Simulation summary

- Ga2AlAsSb2, (010) film, about 9 Å thick ({100} on the underlying tetragonal axes): LDA electron affinity 4.06 eV
- monoclinic NbTe2 (010) surface, 5.4 Å film: PBE work function 5.14 eV
- zinc-blende GaP [F-43m], (110) surface, 9.7 Å film: PBEsol E_surf 0.87 J m⁻² [observed: surface energy 1.9 J/m² (zinc-blende, (110) face)]
- Ta3Fe [Fm-3m]: PBEsol calculated density 15.93 g/cc, mean nearest-neighbor separation 2.726 Å, a 6.296 Å, mean bond length at the Ta site for 8-fold coordination 2.726 Å, mean bond length at the Fe site for 8-fold coordination 2.726 Å
- CuZn2ScS4 [I-42m]: PBEsol volume 19.7 Å^3/atom
- TiSe, (001) film, about 9 Å thick, with S for the outermost Se: LDA net spin moment 0.13 μB/atom
- C16 Zr2Fe: PBEsol volume 18.0 Å^3/atom [observed: volume 19.01 Å³/atom (diffraction)]
- ε-Fe2N-type W2C: PBE density of states within about 0.4 eV of the Fermi energy 0.564 states/eV per atom
- InGaP2 [P3m1], neutral P-site vacancy (next to 4 In), 32-atom cell, from the pure elements: PET-OMat-S (machine-learned potential) formation energy 1.86 eV
- GeSi4 [C2]: PET-OMAD-S (machine-learned potential) volume 20.5 Å^3/atom
- zinc-blende SiGe (110) surface [F-43m], 9.9 Å film, hydrogen-capped: PBE ionisation energy 4.55 eV
- RuCo2, (100) film, about 9 Å thick ({10-12} on the underlying hexagonal axes), with Al for the outermost Co: LDA (remark: doubtful) work function 4.46 eV